Calculations on B<sub>3</sub>N<sub>2</sub>P (#119) (uniaxial ε_[110] = -2.4%, ε<sub>⊥</sub> = 0) with GAM yield a computed smallest direct gap of 1.688 eV.

With mBJ, we obtain for Cs2Na2SeTe (P4mm) a computed smallest direct gap of 3.709 eV.

With DD-RSH-CAM, we obtain for Na2LiSb (F-43m) a computed smallest direct gap of 1.608 eV.

Calculations on In<sub>2</sub>GaAl<sub>3</sub>As<sub>6</sub> (#115) with LDA yield a computed smallest direct gap of 0.779 eV.

Calculations on Y<sub>2</sub>InCu<sub>3</sub>O<sub>6</sub> (#12) (at p = 8 GPa) with DD-RSH-CAM+SOC yield a computed smallest direct gap of 4.278 eV.

With AM05, we obtain for Al<sub>3</sub>PSb<sub>2</sub> (#156) (remark: doubtful: the gap is so narrow that the bands may be crossed or inverted) a computed smallest direct gap of 0.027 eV.

Calculations on ordered Mg<sub>0.25</sub>Zn<sub>0.75</sub>F<sub>2</sub> (#71) with LDA yield a computed smallest direct gap of 4.000 eV.

With MGGAC, we obtain for Cd5ZnSSe5 (R3) (+1% biaxial strain in the (0001) plane, other dimensions held) a computed smallest direct gap of 1.977 eV.

Calculations on ordered Sn<sub>0.5</sub>Ge<sub>0.5</sub>O (#99) (-3% biaxial strain parallel to (001)) with HSE12 yield a computed smallest direct gap of 3.008 eV.

Calculations on Pb<sub>5</sub>SnTe<sub>6</sub> (#164) with r2SCAN+rVV10 yield a computed smallest direct gap of 0.847 eV.

When MgAl2S4 (Pnma) is measured, the band gap is 4.14 eV (single crystal, 300 K, optical energy gap). With HSE, we obtain for MgAl2S4 (P-42m) a computed smallest direct gap of 4.212 eV.

Calculations on LaFBr<sub>2</sub> (#194) with DSH yield a computed smallest direct gap of 6.452 eV.

With HSE, we obtain for monoclinic AlNbO4 (C2/m) (-1% biaxial strain in the (001) plane) a computed smallest direct gap of 5.380 eV.

Calculations on SnC<sub>5</sub>Si<sub>2</sub> (#82) with HSE yield a computed smallest direct gap of 1.759 eV and a hole mass (harmonic mean over directions) of 0.429 m_e.

Calculations on Ga4TeS3 (P3m1) (-2.25% biaxial strain in the (0001) plane, other dimensions held) with ωB97X yield a computed smallest direct gap of 5.231 eV.

With HSE, we obtain for RbLaSnBr<sub>6</sub> (#149) (-1% biaxial strain parallel to (11-20)) a computed smallest direct gap of 4.282 eV.

With DD-RSH-CAM, we obtain for Ba2Nb2O7 (C2/m) (+1.5% uniaxial strain along [010]) a computed smallest direct gap of 7.710 eV.

With B3PW91, we obtain for SnSi7 (Amm2) (+2.25% uniaxial strain along [001], other dimensions held) a computed smallest direct gap of 1.495 eV.

With rSCAN, we obtain for GeSi<sub>3</sub>C<sub>3</sub>Sn (#8) a computed smallest direct gap of 0.367 eV.

With GGA-PBEsol, we obtain for Cs4ZnSb2 (R-3m) (on the lattice of Fr4ZnSb2) a computed smallest direct gap of 1.070 eV.

Calculations on InGaSSe<sub>2</sub> (#9) (-1.5% biaxial strain parallel to (010)) with HSE yield a computed smallest direct gap of 2.122 eV.

Calculations on AlB2N3 (Cm) (+2% biaxial strain in the (001) plane) with HSE yield a computed smallest direct gap of 4.568 eV.

Calculations on Cd<sub>2</sub>Si<sub>2</sub>PSbAs<sub>2</sub> (#5) (uniaxially strained by -1% along [010]) with HSE yield a computed smallest direct gap of 1.320 eV, an energy relative to the unstrained cell of 0.517 meV/atom and a uniaxial stress, positive in tension of -0.665 GPa.

Calculations on BeZnTe<sub>2</sub> (#160) with DD-PBE0 yield a computed smallest direct gap of 2.776 eV.